Computed values

| formula | space group | case | measured | functional | remark | computed energy gap [eV] |
|---|---|---|---|---|---|---|
| greenockite (CdS) | - | +1% biaxial strain in the (11-20) plane | unstrained CdS (wurtzite, P63mc): band gap 2.42 eV (at Γ) | B3PW91 | - | 2.23 |
| CdAu₂SiS₄ | #31 | - | - | WC | - | 1.31 |
| Ca3La4O9 | R32 | - | - | r2SCAN0 | - | 5.81 |
| Ir | R-3m | - | Ir (fcc, Fm-3m): band gap 0 eV (a metal, no gap) | rev-vdW-DF2 | - | 0.00 |
| BiLu₂AsO₈ | #5 | +2.4% biaxial strain in the (001) plane, other dimensions held | - | HSE12 | - | 3.36 |
| PbGaIO₆ | #149 | - | - | evGW0@r2SCAN | - | 4.34 |
| Al₄N₂PAs | #82 | - | - | PBE0 | - | 2.64 |
| Pt₂TaSSe₅ | #156 | +1.6% biaxial strain in the (0001) plane | - | r2SCAN+D3(BJ) | - | 0.00 |
| GaAl2PAs2 | P3m1 | +2.4% biaxial strain in the (0001) plane, other dimensions held | - | ωB97X | - | 6.25 |
| ZnAgAsSe₄ | #82 | - | - | mTASK | - | 1.66 |
| Zn₃CdMgO₅ | #44 | - | - | LDA | - | 0.64 |
| BaCa4Cd | P4/mmm | - | - | HSEsol | - | 0.00 |
| AlGa₂PAs₂ | #156 | -0.75% biaxial strain in the (0001) plane | - | RS-DDH | - | 1.73 |
| AlAgO₂ | #122 | - | AlAgO2 (Pna21): band gap 2.83 eV | HSE06 | - | 2.33 |
| AlZn₂AuTe₄ | #121 | - | - | HSE06 | - | 1.67 |
| GaAgS₂ | #122 | on the lattice of AgInS2 | unstrained GaAgS2 (I-42d): band gap 2.58 eV | PBEsol | - | 0.54 |
| delta′-NbN | #194 | +1.6% uniaxial strain along [0001] | unstrained NbN (Fm-3m): band gap 0 eV (a metal, no gap) | HSE12 | - | 0.00 |
| AuMgRbTe₂ | #67 | - | - | HISS+SOC | - | 2.83 |
| PtB | #63 | - | - | LDA | - | 0.00 |
| CuInSe2 | P-4m2 | +3% biaxial strain in the (001) plane, other dimensions held | unstrained CuInSe2 (phase not stated): band gap 0.98 eV (single crystal, 100 K, direct) | B3LYP | doubtful: the run may have ended in a false, metastable or unconverged electronic or spin state | 0.00 |
| ordered ZrS₁.₇₅Te₀.₂₅ | #160 | - | - | PBEsol | doubtful: the gap is so narrow that the bands may be crossed or inverted | 0.07 |
| Mg4Al3GaAs4O4 | P1 | - | - | r²SCAN | - | 1.72 |
| Ti3Si2 | P4/mbm | - | - | HSE06 | - | 0.00 |
| YScGe2 | Amm2 | - | - | MS-B86bl | - | 0.00 |